According to DFT-HSE06, trigonal Ba3SrSn2O6 (space group P-3m1) has a calculated smallest direct gap of 3.075 eV.
At the rev-vdW-DF2 level, monoclinic C28H16N2 (space group C2/c) (+1.2% shear strain between [010] and [001]) shows a calculated smallest direct gap of 1.570 eV.
At the DFT-HSE06 level, Cs4RbKAs2 (space group P-62m) shows a calculated smallest direct gap of 0.692 eV.
At the r²SCAN+D3(BJ) level, monoclinic C18H8O4 (space group P21/c) shows a calculated smallest direct gap of 2.696 eV.
According to DFT-HSE06, C54 RuAl2 (+3.6% uniaxial strain along [010]) has a calculated smallest direct gap of 1.707 eV, an energy relative to the unstrained cell of 15.90 meV/atom and a uniaxial stress, positive in tension of 9.947 GPa.
At the DFT-HSE06 level, trigonal RbGeBiI6 (space group P312) shows a calculated smallest direct gap of 3.136 eV and a hole mass (harmonic mean over directions) of 6.737 m_e.
At the rev-vdW-DF2 level, orthorhombic KAg3ZrSe2S2 (space group Cmm2) shows a calculated smallest direct gap of 1.683 eV.
According to PBE0, cubic As4GeS8 (space group F-43m) (at 4.5 GPa) has a calculated smallest direct gap of 2.857 eV and a median energy of the optical transitions of 5.265 eV.
At the vdW-DF2 level, PSeCl (space group P21/m) (on the lattice of AsSeCl) shows a calculated smallest direct gap of 0.696 eV.
According to DFT-r2SCAN, tetragonal K2CuAuI6 (space group I4/mmm) has a calculated smallest direct gap of 0.696 eV.
According to rev-vdW-DF2, monoclinic In3GaSe3S (space group Cm) (+1% biaxial strain in the (100) plane) has a calculated smallest direct gap of 0.207 eV.
At the DFT-r2SCAN level, orthorhombic Sc2Se2Te (space group Immm) (+0.5% biaxial strain in the (001) plane) shows a calculated smallest direct gap of 1.532 eV.
At the DFT-HSE06 level, tetragonal BeCu2GeS4 (space group I-4) shows a calculated smallest direct gap of 2.530 eV and a median energy of the optical transitions of 7.049 eV.
According to GW (G₀W₀@PBEsol), hexagonal MoS2 (space group P-6m2) (at 2 GPa) has a calculated smallest direct gap of 2.136 eV and a median energy of the optical transitions of 4.651 eV.
According to OFR2, monoclinic SrN6 (space group P21/m) has a calculated smallest direct gap of 3.866 eV.
At the HSE06+D3 level, orthorhombic C4H5NO3 (space group P212121) (at 1 GPa) shows a calculated smallest direct gap of 5.808 eV.
At the SCAN level, Ag2O (space group Imma) shows a calculated smallest direct gap of 1.085 eV. In experiments on Ag2O (Pn-3m), the band gap is 1.46 eV (p-type).
At the mBEEF level, orthorhombic PbNb2O6 (space group Pmma) shows a calculated smallest direct gap of 2.837 eV.
At the HSEsol level, monoclinic MgZn3S2TeSe (space group Pm) shows a calculated smallest direct gap of 1.998 eV.
According to r²SCAN+rVV10, C2Cl16Si6 (space group P-1) (at 3 GPa) has a calculated smallest direct gap of 4.905 eV.
According to HSE12, monoclinic C6F4I2 (space group P21/c) (at 1 GPa) has a calculated smallest direct gap of 4.398 eV.
At the DFT-HSE06 level, rhombohedral Ba3Y4O9 (space group R3) (+2.4% biaxial strain in the (0001) plane, other dimensions held) shows a calculated smallest direct gap of 4.740 eV. Experiment gives unstrained Ba3Y4O9 (R3) a band gap of 5.59 eV (powder, diffuse reflectance).
At the DFT-HSE06 level, Cd6MgZnS6Se2 (space group Fmm2) (+1.2% biaxial strain in the (010) plane) shows a calculated smallest direct gap of 2.033 eV.
At the sX-LDA level, monoclinic BaSrAl2F10 (space group C2) (on the lattice of BaSrGa2F10) shows a calculated smallest direct gap of 8.776 eV.